According to DFT-PBE, cubic PtZrSi [#216] (-0.5% biaxial strain in the (001) plane) (remark: without LO-TO splitting) has an ω<sub>max</sub>(Γ) of 261 cm^-1. Experimentally, ZrO2 (monoclinic, P21/c) has a smallest direct gap of 5.3 eV (electron energy loss spectroscopy). According to MS2, fluorite ZrO<sub>2</sub> has a calculated minimum vertical band gap of 4.061 eV. At the DFT-PBE level, stannite GaZn<sub>2</sub>CuSe<sub>4</sub> [#121] shows a density of 5.198 g cm⁻³, a mean nearest-neighbour (NN) spacing of 2.454 Å, a length of lattice vector a of 5.712 Å, a lattice parameter c of 11.36 Å and a mean bond length between the Ga site and its 4 nearest neighbours of 2.464 Å. According to DFT-PBEsol, hexagonal CoAg [#187] has an E<sub>f</sub> of 0.46 eV per atom. According to PBE+D3(BJ), 2H β-GaSe (at 1 GPa) has a volume change of -3.058 %. According to PBEsol+D3(BJ), a sheet of CuInS2 has an E<sub>f</sub> of -0.15 eV per atom. According to DFT (LDA), trigonal ZrWSSe<sub>3</sub> [#156] (remark: doubtful) has a density of states within about 0.2 eV of the Fermi energy of 0.230 states/eV per atom. At the DFT-PBE level, La4MgOS6 [P63mc] (+3% uniaxial strain along [0001]) shows a length of lattice vector a of 9.482 Å, a lattice parameter c of 7.047 Å, a density of 4.771 g cm⁻³, a mean nearest-neighbour (NN) spacing of 2.567 Å, a shortest bond length from S to its first coordination sphere of 2.570 Å and a longest S–X distance (X = first-shell neighbor) of 3.044 Å.